We ran DFT-PBEsol on LiISe3 (P6_3) and found that its ρ_calc is 3.165 g/cc, its nearest-neighbor distance averaged over all atoms is 2.619 Å, its length of lattice vector a is 7.147 Å, its c-axis lattice parameter is 8.794 Å and its average of the 3 shortest interatomic distances from the Se site is 2.538 Å.
Measurements on Sr2Bi (I4/mmm) find a density of 5.75 g/cm³ (La2Sb type, X-ray diffraction) and a = 5.01, c = 17.68 Å (diffraction). We ran DFT-PBEsol on Sr2Bi (I4/mmm) and found that its ρ_calc is 5.604 g/cc, its nearest-neighbor distance averaged over all atoms is 3.401 Å, its length of lattice vector a is 5.045 Å, its c-axis lattice parameter is 17.89 Å and its average distance from the Sr site to its first coordination shell is 3.744 Å.
Measurements on unstrained BN (cubic, F-43m) find a density of 3.5 g/cm³ (approximate). We ran DFT-PBEsol on zinc blende BN (+3% biaxial strain in the (001) plane) and found that its ρ_calc is 3.356 g/cc, its nearest-neighbor distance averaged over all atoms is 1.586 Å, its shortest B nearest-neighbour distance is 1.586 Å, its longest center-to-vertex distance in the B coordination polyhedron is 1.586 Å and its ε_zz (z normal to the (001) plane) is -1.401 %.
In the lab, InOF (Fddd) shows a density of 6.6 g/cm³. We ran DFT-PBEsol on InOF (R-3m) and found that its ρ_calc is 7.053 g/cc, its nearest-neighbor distance averaged over all atoms is 2.209 Å, its length of lattice vector a is 3.641 Å, its c-axis lattice parameter is 18.43 Å and its average of the 8 shortest interatomic distances from the In site is 2.266 Å.
When Ca3GeAs (Pm-3m) is calculated with DFT-PBEsol, the ρ_calc is 2.785 g/cc, the nearest-neighbor distance averaged over all atoms is 2.937 Å, the length of lattice vector a is 5.425 Å and the average of the 6 shortest interatomic distances from the As site is 2.713 Å.
When WVN (R3m) is calculated with DFT-PBEsol, the ρ_calc is 12.41 g/cc, the nearest-neighbor distance averaged over all atoms is 2.049 Å, the length of lattice vector a is 2.828 Å, the c-axis lattice parameter is 14.42 Å and the average of the 3 shortest interatomic distances from the V site is 2.017 Å.
We ran DFT-PBEsol on TaRe2 (P-3m1) and found that its ρ_calc is 19.79 g/cc, its nearest-neighbor distance averaged over all atoms is 2.702 Å, its length of lattice vector a is 4.412 Å, its c-axis lattice parameter is 2.754 Å and its average of the 8 shortest interatomic distances from the Re site is 2.722 Å.
Measurements on LiInTe2 (I-42d) find a density of 4.87 g/cm³ (tetragonal) and a = 6.398, c = 12.46 Å. We ran DFT-PBEsol on chalcopyrite LiInTe2 (I-42d) and found that its ρ_calc is 4.826 g/cc, its nearest-neighbor distance averaged over all atoms is 2.746 Å, its length of lattice vector a is 6.419 Å, its c-axis lattice parameter is 12.59 Å and its average of the 4 shortest interatomic distances from the In site is 2.796 Å.
When WVC2 (P-4m2) is calculated with DFT-r2SCAN, the ρ_calc is 8.887 g/cc, the nearest-neighbor distance averaged over all atoms is 1.980 Å, the length of lattice vector a is 3.249 Å, the c-axis lattice parameter is 4.581 Å and the average of the 4 shortest interatomic distances from the V site is 1.972 Å.
When In4Sb3N (P-43m) is calculated with DFT-PBEsol, the ρ_calc is 6.050 g/cc, the nearest-neighbor distance averaged over all atoms is 2.461 Å, the length of lattice vector a is 6.128 Å, the mean bond length at the Sb site for 4-fold coordination is 2.815 Å and the mean bond length at the N site for 4-fold coordination is 2.249 Å.
When Cs4I3Cl (Im-3m) is calculated with DFT-PBEsol, the ρ_calc is 4.549 g/cc, the nearest-neighbor distance averaged over all atoms is 3.830 Å, the length of lattice vector a is 8.845 Å, the mean bond length at the Cl site for 8-fold coordination is 3.830 Å and the mean bond length at the I site for 8-fold coordination is 3.830 Å.
When TiZr3N4 (I4/mmm) is calculated with DFT-PBEsol, the ρ_calc is 6.965 g/cc, the nearest-neighbor distance averaged over all atoms is 2.220 Å, the length of lattice vector a is 4.486 Å, the c-axis lattice parameter is 8.945 Å and the average of the 6 shortest interatomic distances from the Ti site is 2.225 Å.
When HfSn3O8 (Immm) is calculated with DFT-PBEsol, the ρ_calc is 7.469 g/cc, the nearest-neighbor distance averaged over all atoms is 2.069 Å, the length of lattice vector a is 6.428 Å, the lattice parameter b is 6.759 Å, the c-axis lattice parameter is 6.782 Å and the mean bond length at the Sn site for 6-fold coordination is 2.076 Å.
We ran DFT-PBEsol on Sc4SeN3 (Pm-3m) and found that its ρ_calc is 4.685 g/cc, its nearest-neighbor distance averaged over all atoms is 2.371 Å, its length of lattice vector a is 4.742 Å, its mean bond length at the Se site for 6-fold coordination is 2.371 Å and its mean bond length at the N site for 6-fold coordination is 2.371 Å.
When CoGa (Pm-3m) is measured, a = 2.883 Å (diffraction). When B2 CoGa is calculated with DFT-PBEsol, the ρ_calc is 9.330 g/cc, the nearest-neighbor distance averaged over all atoms is 2.459 Å, the length of lattice vector a is 2.840 Å and the average of the 8 shortest interatomic distances from the Co site is 2.459 Å.
When CaSi2 (P-3m1) is measured, a = 3.85, c = 5.2 Å (diffraction). When CaSi2 (R-3m) is measured, the density is 2.5 g/cm³ (298 K). When EuGe2-type CaSi2 is calculated with DFT-PBEsol, the ρ_calc is 2.556 g/cc, the nearest-neighbor distance averaged over all atoms is 2.588 Å, the length of lattice vector a is 3.868 Å, the c-axis lattice parameter is 4.827 Å and the min. NN distance for Ca is 2.995 Å.